DFT (PBE) gives InLiO in #123 a cell volume per atom of 14 Å3/atom.
PET-OMAD-S (machine-learned potential) predicts that TaNbP2 in #44 (ordering with Imm2 symmetry, 33% of pairs unlike) has a cell volume per atom of 16 Å3/atom.
DFT (PBE) predicts that Au2Ag in P63/mmc has a cell volume per atom of 18 Å3/atom.
DFT (PBEsol) predicts that Ag2InSn in #123 has a cell volume per atom of 20 Å3/atom.
DFT (LDA) predicts that Nb2O5 in #59 ((010)-plane biaxial strain: +2.25%) has a cell volume per atom of 14 Å3/atom. Experimentally, unstrained Nb2O5 (C2/c) has a volume of 11.91 Å³/atom (diffraction).
MACE-MPA-0 (machine-learned potential) gives Nb2W3C2N3 in #187 ((0001)-plane biaxial strain: -2%) a cell volume per atom of 10 Å3/atom.
DFT (PBEsol) predicts that chalcopyrite AgInS2 ((110)-plane biaxial strain: +2%) has a cell volume per atom of 24 Å3/atom. When unstrained AgInS2 (I-42d) is measured, the volume is 24.16 Å³/atom (diffraction).
PBE+U gives Mg2RuMnO6 in #14 a cell volume per atom of 10 Å3/atom.
MACE-MPA-0 (machine-learned potential) predicts that La2AgGa in #123 (under an applied pressure of 6 GPa) has a cell volume per atom of 25 Å3/atom.
DFT (r2SCAN) gives Pb3ZrTi2O9 in #25 ((100)-plane biaxial strain: -1%) a cell volume per atom of 13 Å3/atom.
DFT (LDA) gives ReTe2 in #164 a cell volume per atom of 24 Å3/atom.
RPBE predicts that alpha-CuInSe2 has a cell volume per atom of 27 Å3/atom. Experimentally, it has a volume of 24.29 Å³/atom (diffraction).
PET-OMAD-S (machine-learned potential) gives Sn2Cd2Se3Te in Pmmm (+0.75% biaxial strain in the (001) plane) a cell volume per atom of 26 Å3/atom.
SevenNet-0 (machine-learned potential) gives rutile VO2 ((001)-plane biaxial strain: +2.4%) a cell volume per atom of 11 Å3/atom. When unstrained VO2 (P42/mnm) is measured, the volume is 9.77 Å³/atom (diffraction).
GFN1-xTB (tight binding) gives GaB4P5 in #8 a cell volume per atom of 14 Å3/atom.
PET-OMat-S (machine-learned potential) gives Pb6W2O10Br3Cl in #38 (uniaxial strain ε = +2% along [001]) a cell volume per atom of 20 Å3/atom.
DFT (PBE) predicts that zinc-blende AlAs has a cell volume per atom of 24 Å3/atom. Experimentally, AlAs (F-43m) has a volume of 22.67 Å³/atom (diffraction).
CHGNet 0.3.0 (machine-learned potential) gives NbOS in #65 a cell volume per atom of 16 Å3/atom.
DFT (PBE) gives PtTl4 in #229 a cell volume per atom of 31 Å3/atom.
MACE-MPA-0 (machine-learned potential) predicts that hollandite KIr4O8 in #87 has a cell volume per atom of 13 Å3/atom. In the lab, it shows a volume of 12.23 Å³/atom (110 K, diffraction).
DFT (PBEsol) gives MgLiSn in #216 (uniaxial strain ε = +3% along [111]) a cell volume per atom of 22 Å3/atom.
MACE-MPA-0+D3(BJ) (machine-learned potential) gives In4AlN5 in #12 ((001)-plane biaxial strain: +1%) a cell volume per atom of 12 Å3/atom.
DFT (PBE) predicts that TaVSe5 in Pm (at 1 GPa) has a cell volume per atom of 25 Å3/atom.
DFT (PBE) predicts that ScTaO4 in #36 has a cell volume per atom of 13 Å3/atom.